Computed values

| Compound | Space group | Case | Functional | Remark | Result | experimental value |
|---|---|---|---|---|---|---|
| Zn5S2SeTe2 | I-4m2 | - | DFT-PBE | - | bulk elastic modulus 55 GPa | - |
| ZnPdTi2 | P4/mmm | +2% biaxial strain in the (001) plane, other dimensions held | MACE-MPA-0 (machine-learned potential) | - | frequency of the lowest Γ-point optical mode (negative values denote imaginary frequencies) 102.6 cm-1 | - |
| NbSiCSn | P3m1 | - | DFT-r2SCAN | - | DOS within ~0.2 eV of E_F 0.683 states/eV per atom | - |
| ordered Cd0.5Hg0.5S | Pmn21 | - | Stillinger-Weber (force field) | - | volume 25 A^3/atom | - |
| Ta2NbN3 | P-6 | +0.5% biaxial strain in the (10-10) plane | DFT-PBEsol | - | c 2.910 angstrom; mass density 12.15 g cm⁻³; avg. NN distance r_NN 2.076 angstrom; minimum first-shell distance around N 2.032 angstrom; first-shell N bond distance (max.) 2.174 angstrom; strain along the (10-10) plane normal -0.362 % | - |
| AlB3N4 | P-43m | +3% uniaxial strain along [111] | PBEsol+D3(BJ) | - | calculated minimum direct band gap 3.292 eV | - |
| Cd4YPO4 | P4/mmm | - | DFT (LDA) | - | volume 16 A^3/atom | - |
| delta-HfN | - | - | CHGNet 0.3.0 (machine-learned potential) | - | Hill shear modulus 45.01 GPa; E_VRH 127.3 GPa; VRH Poisson's ratio 0.414; longitudinal wave velocity of the polycrystalline aggregate 4.738 km s⁻¹; polycrystalline transverse sound velocity 1.810 km s⁻¹; θ_D from elastic constants 269.8 K | shear modulus 202 GPa (cubic), Young's modulus 420 GPa (ceramic, 298 K, stoichiometric, porosity unknown), Poisson's ratio 0.25 (cubic), Debye temperature 421 K (calorimetric) |
| Mo3W5N8 | C2/m | - | PET-OMat-S (machine-learned potential) | doubtful: the cells may differ in a second way, such as a distortion that only some of them made, so their differences needn't come from the stated change | Hill shear modulus 224.8 GPa; E_VRH 557.0 GPa; energy per atom referenced to the Cm atomic arrangement 8.810 meV/atom; VRH Poisson's ratio 0.239; longitudinal wave velocity of the polycrystalline aggregate 6.966 km s⁻¹; polycrystalline transverse sound velocity 4.080 km s⁻¹ | - |
| MoWS2Te2 | - | ultrathin sheet | DFT-r2SCAN | doubtful | E_vac − E_CBM 3.2 eV | - |
| ordered GaTe0.5Se0.5 | P3m1 | - | GW (G₀W₀@PBE) | - | calculated bandgap energy 1.1 eV | GaTe0.5Se0.5 (alloy, monoclinic, C2/m): band gap 1.8 eV (nanostructure, photoluminescence) |
| BiInSb4Se6Te3 | - | ultrathin sheet, +4.8% biaxial strain in its plane | DFT-PBEsol | - | calculated bandgap energy 0.5 eV | - |
| FeSbAsS | P4/nmm | - | DFT-r2SCAN | doubtful: it includes the strain energy of another functional's geometry | formation energy from the elements 0.2 eV/atom | - |
| Na6SbBi | P-6m2 | - | DFT-PBE | - | mass density 3.176 g cm⁻³; avg. NN distance r_NN 3.155 angstrom; cell parameter a 5.418 angstrom; c 9.640 angstrom; mean distance d_avg of the 11 nearest atoms from the Sb site 3.346 angstrom | - |
| SF4 | P212121 | - | PBE+D3(BJ) | - | harmonic mean of the directional hole effective masses 3.876 m_e | - |
| Al2CdS4 | Fd-3m | on the lattice of ZnAl2S4 | HSE06@PBE | - | calculated bandgap energy 3.5 eV | unstrained Al2CdS4 (I-4): band gap 3.94 eV (single crystal, 85 K, transmittance and reflectance) |
| α-Sn | - | - | BLYP | - | volume 40 A^3/atom | volume 34.19 Å³/atom (diffraction) |
| ordered AlAs0.5Sb0.5 | R3m | +2.4% biaxial strain in the (10-10) plane | PBEsol+D3 | doubtful: the gap is so narrow that the bands may be crossed or inverted | calculated bandgap energy 0.1 eV | - |
| ordered Ga0.5Al0.5As | P3m1 | -0.75% biaxial strain in the (0001) plane | PET-OMAD-S+D3(BJ) (machine-learned potential) | - | energy relative to the unstrained structure 1.228 meV/atom; mean in-plane stress (negative in compression) -1.214 GPa | - |
| ZnCdSi2O6 | Cm | +1.5% biaxial strain in the (010) plane | PBE+D3 | doubtful | harmonic mean of the directional hole effective masses 0.852 m_e | - |
| alpha-Bi2SeO5 | Aem2 | -4.5% biaxial strain in the (100) plane | r2SCAN+D3(BJ) | doubtful | energy relative to the unstrained structure 24.06 meV/atom | - |
| Hf2RuKO6 | C2/m | - | MACE-MPA-0 (machine-learned potential) | - | frequency of the lowest Γ-point optical mode (negative values denote imaginary frequencies) -83.76 cm-1 | - |
| ZnCdSSe | P3m1 | +1% biaxial strain in the (0001) plane | Stillinger-Weber (force field) | without LO-TO splitting | highest Γ-point phonon frequency 418 cm-1 | - |
| NiMn3P | P4/mmm | - | DFT-PBEsol | not the ground state | total magnetic moment per atom 1.8 μ_B/atom | - |
| VOCl | Pmmn | - | HSE06+D3(BJ) | - | maximum local spin moment 1.533 μ_B | ordered moment 1.3 μB (for V, 2 K, neutron powder diffraction) |
| MoW2NbS8 | Pmm2 | +3% biaxial strain in the (010) plane | GFN1-xTB (tight binding) | - | volume 18 A^3/atom | - |
| MnCdO2 | R-3m | +1.2% biaxial strain in the (0001) plane | DFT-PBE | doubtful | DOS within ~0.2 eV of E_F 0.155 states/eV per atom; spin polarisation of the electronic states near the Fermi level 84.80 % | - |
| thortveitite-type In2Ge2O7 | C2/m | at 6 GPa | rSCAN | - | conduction-band effective mass 0.27 m_e | - |
| Nb3HfC2N2 | P-6m2 | - | MACE-MPA-0 (machine-learned potential) | - | bulk elastic modulus 300 GPa | - |
| RbPtCrF7 | Cmcm | - | PBE+U | - | formation energy from the elements -2.3 eV/atom | - |
| InSb | Immm | -1% biaxial strain in the (100) plane | DFT-PBEsol | - | cell parameter a 3.194 angstrom; cell length b 5.509 angstrom; c 5.930 angstrom; mass density 7.530 g cm⁻³; avg. NN distance r_NN 2.965 angstrom; minimum first-shell distance around Sb 2.965 angstrom | InSb (Immm): a = 3.18 Å (synchrotron X-ray diffraction, on the paper's own axes); unstrained InSb (zincblende, F-43m): density 5.8 g/cm³ (300 K) |
| NiAl5Ta2Ti2 | P4mm | - | DFT-PBEsol | - | volume 15 A^3/atom | - |